Simulation summary

Formula, Symmetry, Theory, Mean atomic volume [Å³/atom], measured
NaZnGe, P21/c, DFT-r2SCAN, 20.4, -
CsCuZrS3, Cmcm, r²SCAN+rVV10, 23.6, -
monoclinic Cu2HgGeS4, "Pc, no. 7", DFT-HSE06, 20.3, Cu2HgGeS4 (I-42m): volume = 19.84 Å³/atom (diffraction)
rhombohedral Sc5SbTe4, "R-3m, no. 166", r²SCAN+rVV10, 25.3, -
Pt3Cu, Cmmm, MS2, 14.1, -
rhombohedral vanadium monoboride (VB), "R-3m, no. 166", DFT-r2SCAN, 9.6, "VB (Cmcm): volume = 9.16 Å³/atom (295 K, diffraction)"
monoclinic KTbPdO3, "C2/m, no. 12", DFT-r2SCAN, 14.9, -
MnFe3Si4, R3, DFT-r2SCAN, 11.1, -
orthorhombic CuRhSnS4, "Imma, no. 74", DFT-HSE06, 18.7, -
rhombohedral Ba3Sn2, "R-3, no. 148", DFT-HSE06, 45.3, -
Pb2MgO5, Cmcm, DFT-r2SCAN, 14.6, -
cubic BaSrMgWO6, "F-43m, no. 216", DFT-r2SCAN, 12.9, -